First-principles data

[GW (G₀W₀@PBE)] t-hafnia, +2.25% biaxial strain in the (001) plane: calculated band gap = 6.01 eV; vs expt.: unstrained HfO2 (phase not stated): band gap 5.9 eV
[GFN1-xTB (tight binding)] GeSi2N4 [Imma], -0.8% biaxial strain in the (001) plane: calculated band gap = 1.32 eV
[DFT-PBEsol] InGaAl4N6 [P3m1], +0.75% biaxial strain in the (0001) plane: calculated band gap = 1.46 eV
[PBE0@PBE] zinc-blende Si0.5Ge0.5 [F-43m], +0.8% biaxial strain in the (110) plane: calculated band gap = 1.62 eV; vs expt.: Si0.5Ge0.5 (alloy, amorphous): optical gap 1.45 eV (film, hydrogenated a-Si,Ge:H, about 50 at.% Ge, glow discharge, Tauc plot)
[GW (G₀W₀@PBE)] β-silicon carbide, +3% uniaxial strain along [110], other dimensions held: calculated band gap = 2.00 eV; vs expt.: unstrained SiC (3C, F-43m): band gap 2.2 eV (298 K)
[revPBE] rutile-type tungsten dioxide, +3% biaxial strain in the (001) plane: calculated band gap = 0.00 eV
[DFT-r2SCAN] Na2Zn2SiSe [P4mm], +3% biaxial strain in the (001) plane: calculated band gap = 0.40 eV
[DFT-HSE06] CuAu-ordered Ga2SbAs [P-4m2], +0.5% biaxial strain in the (001) plane: calculated band gap = 0.37 eV; vs expt.: unstrained GaAs0.5Sb0.5 (alloy, F-43m): band gap 0.81 eV
[r2SCAN+D3(BJ)] Zr2CS2 [I4/mmm], on the lattice of Ti2CS2: calculated band gap = 0.00 eV
[SCAN] WMo2Si6 [C222], +1% biaxial strain in the (010) plane: calculated band gap = 0.15 eV
[optB88-vdW] Li3HgB4C4 [P2/m]: calculated band gap = 0.00 eV
[DFT-PBE] HfSi4C5 [R3m]: calculated band gap = 1.05 eV
[DFT-r2SCAN] SbAlO3 [R3m]: calculated band gap = 3.41 eV
[HSE06@PBE] Mg3Zn5O8 [P3m1]: calculated band gap = 3.14 eV
[HSE06@PBE] CsYCdSe3 [Cmcm], -2% biaxial strain in the (010) plane: calculated band gap = 2.91 eV; vs expt.: CsYCdSe3 (Cmcm): optical gap 2.54 eV (for light along the 11.1 Å axis, at an unstated temperature, by optical absorption, on a single crystal)
[HSE03] GaAlPAs [Pmm2], +1% biaxial strain in the (001) plane, other dimensions held: calculated band gap = 1.92 eV
[DFT-PBEsol] TiGeSiO6 [P2], -3% uniaxial strain along [010]: calculated band gap = 4.32 eV
[DFT-PBEsol] HfTiO4 [P-421m], +0.5% uniaxial strain along [100]: calculated band gap = 2.27 eV; vs expt.: HfTiO4 (orthorhombic, Pbcn): optical gap 3.42 eV (film, as deposited, indirect allowed transition, XPS Hf:Ti 0.48:0.52, optical absorption)
[DFT-PBE] Sr2ZrTiO6 [P4mm]: calculated band gap = 2.53 eV
[LAK] Mo6PtAl [P-4m2]: calculated band gap = 0.00 eV
[PBE0@PBE] ordered InSe0.75S0.25 [P3m1]: calculated band gap = 1.84 eV
[DFT-PBE] Be12Mn [I4/mmm]: calculated band gap = 0.00 eV
[PBEsol+SOC] Ru2AsS [Pmm2], at 10 GPa: calculated band gap = 0.00 eV
[DFT-HSE06] ordered Mg0.75Cd0.25O [Pm-3m], +1% biaxial strain in the (110) plane: calculated band gap = 2.60 eV
[TPSS] Nb2O4Se [C2/m], at 6 GPa: calculated band gap = 0.00 eV
[GFN1-xTB (tight binding)] WMoS4 [Pm]: calculated band gap = 1.43 eV; vs expt.: WMoS4 (alloy, P63/mmc): band gap 1.4 eV (photoluminescence at ambient conditions)
[DFT-PBE] MgLu2O4 [I4/mmm], at 3 GPa: calculated band gap = 3.19 eV
[GFN1-xTB (tight binding)] SnGe3Si12 [Cm], +2.4% biaxial strain in the (100) plane, other dimensions held: calculated band gap = 0.28 eV
[DFT-PBE] HfTiSiGeO8 [I-4m2]: calculated band gap = 2.71 eV
[DFT-PBE] BiSbSeTe2, freestanding sheet, +0.5% biaxial strain in its plane: calculated band gap = 0.72 eV
[DFT-PBE] PdNi3In2 [P-6m2], -1.5% biaxial strain in the (0001) plane: calculated band gap = 0.00 eV
[DFT-r2SCAN] Zr2InS3 [P-3m1]: calculated band gap = 0.00 eV